First-principles data

Q: What does EAM (force field) give for fcc nickel?
A: The mean atomic volume is 10.9 Å3/atom.
In the lab, Ni (Fm-3m) shows a volume of 10.94 Å³/atom (293 K, diffraction).

Task: estimate the PBE+U result for rhombohedral F12 K2 Tl1 V3 [R-3m, rhombohedral].
Answer: ΔEf -3.10 eV atom⁻¹

Task: estimate the PBE result for orthorhombic B10 Ni1 Pr2 [Pbam, orthorhombic].
Answer: a-axis length 5.648 Å, b lattice parameter 11.26 Å and c 4.208 Å

Task: estimate the rev-vdW-DF2 result for ScBN2 [C2/m].
Answer: mean atomic volume 9.2 Å3/atom